We ran GGA-PBEsol on FeB-type TiSi and found that its cell length a is 6.457 Å, its unit-cell edge length b is 3.619 Å and its c is 4.965 Å. When it is measured, a = 6.55, b = 3.64, c = 4.99 Å (published cell of synthetic TiSi, on the paper's own axes).
When a slab model of the (111) surface of Al (thickness of about 12 Å, with substitution of the outermost Al by Sb) is calculated with GGA-PBE, the work function is 4.1 eV.
We ran PBE+D3(BJ) on an ultrathin sheet of Ge1 Se4 Sn1 in P2/m, #10 (N = 2 layers) (remark: doubtful) and found that its DOS near EF (about ±0.2 eV) is 0.106 states/eV per atom.
When Mo1 Pt3 S1 Se4 Te3 in Pm, #6 is calculated with DFT-LDA (remark: doubtful: it includes the strain energy of another functional's geometry), the mixing energy relative to Mo₄SSe₄Te₃ and Pt₄SSe₄Te₃ in the Pm structure is 94.24 meV per atom.
We ran rev-vdW-DF2 on an ultrathin sheet of As in Cmce, #64 (N = 5 layers) and found that its DOS near EF (about ±0.2 eV) is 0.062 states/eV per atom.
We ran r2SCAN meta-GGA on the (112̄0) facet of tantalum molybdenum nitride (TaMoN₂) in P3m1, #156 (film thickness 4.6 Å) (remark: doubtful: it includes the strain energy of another functional's geometry) and found that its surface energy per unit area is 1.3 J/m^2.
When the (010) facet of Ge1 N2 Sn1 in Ima2, #46 (film thickness 3.8 Å) is calculated with GGA-PBEsol, the surface energy per unit area is 1.2 J/m^2.
We ran r2SCAN meta-GGA on the neutral Zn vacancy (site 2 of 3) in zinc indium gallium oxide (Zn₃InGaO₆) in R3m, #160 (calculated in a cell of 33 atoms) (remark: doubtful: the moment doesn't fit the electron count, so bands are partly filled on this k-mesh) and found that its calculated widest gap in the density of states around EF is 1.738 eV and its calculated ε(lowest unoccupied) − ε(highest occupied) is 0.000 eV. In the lab, Zn3InGaO6 (amorphous) shows an optical gap of 2.95 eV (298 K, nominal target composition, film Zn content differs, Tauc plot).
We ran MACE-MPA-0 (machine-learned potential) on YInSc2AlGaN6 in C2 and found that its mixing energy relative to YInSc₂Al₂N₆ and YInSc₂Ga₂N₆ in the C2 structure is 0.068 meV per atom.
When a (100) film of WO2 (about 10 Å thick, with S for the outermost O) is calculated with vdW-DF-cx, the DOS near EF (about ±0.2 eV) is 0.370 states/eV per atom.
We ran SevenNet-0 (machine-learned potential) on intermetallic RhCo₂ in P3̄m1, #164 (remark: without LO-TO splitting) and found that its ω_max(Γ) is 314 cm⁻¹.
We ran r2SCAN meta-GGA on RuRhAl2 in P4/mmm and found that its K0 is 219 GPa.
When a neutral Sn-on-Ge antisite defect in Ge1 Si3 Sn2 in P3m1, #156 (24-atom simulation cell, with respect to the elemental phases) is calculated with MACE-MPA-0 (machine-learned potential), the E_f is 0.4 eV.
When Al at the Ge position in Ge1 Si5 in Imm2, #44 (sublattice concentration 1/5) is calculated with GGA-PBE, the cell length a is 3.902 Å, the unit-cell edge length b is 11.71 Å, the c is 5.540 Å, the average distance from the dopant site to its 4 nearest neighbors is 2.446 Å and the ΔV/V (per-atom volumes) is 0.403 %.
When intermetallic CoCuAl₂ in Pmn2₁, #31 is calculated with GGA-PBE, the DOS near EF (about ±0.2 eV) is 0.465 states/eV per atom.
When the neutral P vacancy (next to 3 Ga and 1 In) in indium gallium phosphide (InGaP₂) in P3m1, #156 (calculated in a cell of 36 atoms) is calculated with HSE06 hybrid DFT (remark: doubtful), the total magnetization of the cell is 1 Bohr magnetons.
When Be at the Ga position in aluminum gallium arsenide (Al₃GaAs₄) in P4̄3m, #215 (sublattice concentration 1/4) is calculated with PBE+D3(BJ) (remark: doubtful: it includes the strain energy of another functional's geometry), the energy of substitution is 0.9 eV.
We ran GGA-PBEsol on Ta2Nb2As4Sb3P in Cm and found that its E_form is -0.4 eV/atom.
When the (112̄0) facet of manganese mercury telluride (MnHgTe₂) in R3m, #160 (film thickness 9.1 Å) is calculated with GGA-PBE (remark: not the ground state), the work function is 4.4 eV.
We ran MACE-MPA-0 (machine-learned potential) on the neutral S vacancy in tantalum tin sulfide (TaSnS₂) in P6₃/mmc, #194 (32-atom simulation cell, with respect to the elemental phases) and found that its E_f is 3.3 eV.
We ran GGA-PBEsol on the (110) surface of zinc-blende BP in F-43m (11.2 Å film) and found that its E_vac − E_VBM is 5.5 eV.
When Rb4F2BrCl in P4/m is calculated with r2SCAN meta-GGA (remark: doubtful), the hole conductivity effective mass (directional harmonic mean) is 1.288 mₑ.
We ran GGA-PBE on As1 Ga3 In1 Sb3 in Amm2, #38 and found that its average distance from As to its 4 nearest neighbors is 2.609 Å.
When I substituting for Te (site 5 of 6) in a sheet of BiSb3Te6 (1 in 12) is calculated with GGA-PBEsol (remark: doubtful), the total magnetization of the cell is 0.332 Bohr magnetons and the maximum site-projected spin moment is 0.046 Bohr magnetons.
We ran GGA-PBEsol on the (100) facet of aluminum gallium nitride (AlGa₂N₃) in Imm2, #44 (film thickness 4.7 Å) and found that its E_vac − E_VBM is 5.5 eV.
We ran GGA-PBE on neutral interstitial H in As1 Ga3 Sb2 in Cm, #8 (calculated in a cell of 30 atoms) and found that its max. displacement of host atoms is 0.523 Å.
When a neutral Se-on-Te antisite defect in Ge3 S1 Se1 Te1 in Cm, #8 (calculated in a cell of 24 atoms) is calculated with GGA-PBEsol, the average outward breathing displacement of the defect's nearest neighbours is -0.074 Å and the max. displacement of host atoms is 0.146 Å.
When tin lead magnesium selenide (SnPb₂Mg₃Se₆) in C2/m, #12 is calculated with GGA-PBE, the E_form is -0.8 eV/atom.
We ran HSE06@PBE on magnesium beryllium oxide (MgBeO₂) in P3m1, #156 and found that its calculated electronic band gap is 6.3 eV.
When the (101̄0) facet of w-BN (film thickness 6.6 Å) is calculated with PW91, the E_vac − E_VBM is 5.8 eV.
When a (110) film of TiAu (about 7 Å thick, with Cu for the outermost Au) is calculated with DFT-LDA (remark: doubtful), the work function is 3.6 eV.
We ran r²SCAN+D3(BJ) on spinel ZnSc₂O₄ and found that its highest Γ-point phonon frequency of the simulation cell is 640.0 cm⁻¹, its νH is 0.294, its polycrystalline P-wave velocity is 7.890 km/s, its shear sound speed (polycrystalline) is 4.260 km/s and its Debye temperature derived from elastic moduli is 622.6 K.